| formula | symmetry | case | method | result | measured |
|---|---|---|---|---|---|
| ZrVW | Imma | -1% biaxial strain in the (001) plane | GGA-PBEsol | atomic volume 16.9 Å3/atom | - |
| rhombohedral Ag2CoO2 | R-3m | - | PET-OMat-S (machine-learned potential) | atomic volume 12.0 Å3/atom | - |
| 3R-calcium disilicide | R-3m | - | GGA-PBEsol | formation enthalpy -0.41 eV per atom | CaSi2 (6-layer polytype, R-3m): formation enthalpy -113.4 kJ/mol (powder, 298 K, Knudsen effusion mass spectrometry and microbalance) |
| monoclinic GeSi10Sn | Cm | - | GGA-PBE | lattice parameter a 20.53 angstrom; unit-cell edge length b 3.946 angstrom; c-axis length 6.845 angstrom; density 2.998 g/cm³; mean nearest-neighbour distance 2.380 angstrom; interaxial angle β in the conventional cell 109.4 deg | - |